Calculated properties

Formula	Space group	Case	observed	Functional	Remark	Result
monoclinic Ag3 C3 N3 S2 Te1	Cm, No. 8	-	-	hybrid DFT (HSE06)	-	heat of formation 0.25 eV per atom
trigonal Sc2CH2	P-3m1, No. 164	-0.5% isotropic strain within the (0001) plane	-	DFT (r2SCAN)	without LO-TO splitting	top zone-centre optical mode 1173 1/cm
rhombohedral Cr3 Mo1 Nb2	R-3m, No. 166	-	-	DFT (r2SCAN)	-	N(E) within ~0.4 eV of EF 1.054 states/eV per atom; highest Gamma-point phonon wavenumber of the calculated cell 393.6 1/cm; excess enthalpy over a mechanical mixture of Fd-3m NbCr2 and Fd-3m NbMo2 25.26 meV/atom
hexagonal lanthanum oxide	P-3m1, No. 164	-	La2O3 (Ia-3): volume = 18.62 Å³/atom (diffraction)	optB88-vdW	-	V/N 16.5 A^3/atom
orthorhombic Ga1 In2 N6 Sc3	Amm2, No. 38	-	-	DFT-PBEsol	doubtful	mean high-frequency relative permittivity 10.09; orientationally averaged refractive index in the long-wavelength limit 3.177
tetragonal Ge2 Hf1 Pd1	P4/mmm, No. 123	-	-	HISS	-	computed band gap 0.00 eV
tetragonal GdNbO4 (gadolinium niobate)	I41/amd, No. 141	-	-	LDA+U	-	net magnetization 1.17 μB/atom
cubic Ir2 Zn1 Zr1	Fm-3m, No. 225	-	-	DFT (r2SCAN)	-	D_calc 14.36 g/cc; mean nearest-neighbor separation 2.729 Å; lattice constant a 6.302 Å; average nearest-neighbor distance at the 8-coordinate Ir site 2.729 Å
cubic Ca1 Sn1 Zn1	F-43m, No. 216	-	Ca1 Sn1 Zn1 (P63mc): volume = 23.86 Å³/atom (diffraction)	MS1	-	V/N 25.0 A^3/atom
rhombohedral Pt1 Rh1	R-3m, No. 166	-	-	rSCAN	-	heat of formation 0.00 eV per atom
trigonal Nb1 S1 Se3 W1	P3m1, No. 156	-0.8% isotropic strain within the (0001) plane	-	rVV10	-	computed band gap 0.00 eV
orthorhombic Au1 K1 P1 Rb1	Ama2, No. 40	-	-	DFT-PBEsol	-	isotropic aggregate VS 1.375 km s⁻¹; θD from elastic constants 149.5 K
Y2BiTe	R-3m	-	-	hybrid DFT (HSE06)	-	lowest Γ-point phonon frequency excluding acoustic modes (imaginary reported as negative) 104.3 1/cm
cubic Cr1 Ni5	F-43m, No. 216	-	-	PBEsol+DMFT	not the ground state	largest long-lived d-shell local moment in the paramagnetic state 4.014 μB; maximum short-time (τ = 0) d-shell moment 4.160 μB
trigonal Al1 N2 Y1	P3m1, No. 156	-1% isotropic strain within the (10-10) plane	-	DFT (r2SCAN)	-	lowest Γ-point phonon frequency excluding acoustic modes (imaginary reported as negative) 176.2 1/cm; direction-averaged lattice contribution to the thermal conductivity at 300 K 20.53 W/(m K); κL (⊥ c, 300 K) 21.93 W/(m K); c-axis κ_lat at 300 K 17.74 W/(m K); κl,avg (300 K, no isotope scattering) 20.54 W/(m K)
orthorhombic Ag1 Co1 Er1	Imma, No. 74	same cell size and shape as ErCoZn	-	r2SCAN+SOC	-	N(E) within ~0.2 eV of EF 0.739 states/eV per atom; maximum spin magnetic moment on a single atom 2.654 μB; max. abs. orbital moment on a single atom 0.966 μB
TiCuZnCd	Pmmm	on the lattice of TiCuZnAl	-	PET-OMAD-S (machine-learned potential)	without LO-TO splitting	top zone-centre optical mode 302 1/cm
tetragonal Ag2 Mg1 S4 Si1	I-4, No. 82	-	-	DFT (r2SCAN)	-	lattice constant a 5.711 Å; lattice constant c 10.63 Å; D_calc 3.798 g/cc; mean nearest-neighbor separation 2.282 Å
Cu3Au-type Mn3Ge	-	+2% isotropic strain within the (001) plane	unstrained Mn3Ge (D0_22, I4/mmm): saturation moment per atom = 0.23 μB (298 K, composition Mn3.4Ge)	optB86b-vdW	-	net magnetization 1.28 μB/atom
tetragonal Ag1 Al3 Ru4 Ti2	P4mm, No. 99	-	-	DFT (LDA)	-	N(E) within ~0.2 eV of EF 0.445 states/eV per atom
cubic Hg7 Sn1	Fm-3m, No. 225	-	-	GAM	-	lowest Γ-point phonon frequency excluding acoustic modes (imaginary reported as negative) 17.25 1/cm
rhombohedral Au (gold)	R-3m, No. 166	-	-	DFT (r2SCAN)	-	ρλ along the c-axis 9.016 10⁻¹⁶ Ω m²
ScZr4Mg	Cmmm	-	-	hybrid DFT (HSE06)	-	heat of formation 0.06 eV per atom
monoclinic Al1 Ga2 O6 Rb3	C2/m, No. 12	-	-	hybrid DFT (HSE06)	-	heat of formation -1.80 eV per atom